We ran GGA-PBE on magnesium oxide (MgO) (Fm-3m, No. 225) and found that its volume per atom is 10 Å^3/atom. Experiment gives it a volume of 9.33 Å³/atom (298 K, diffraction).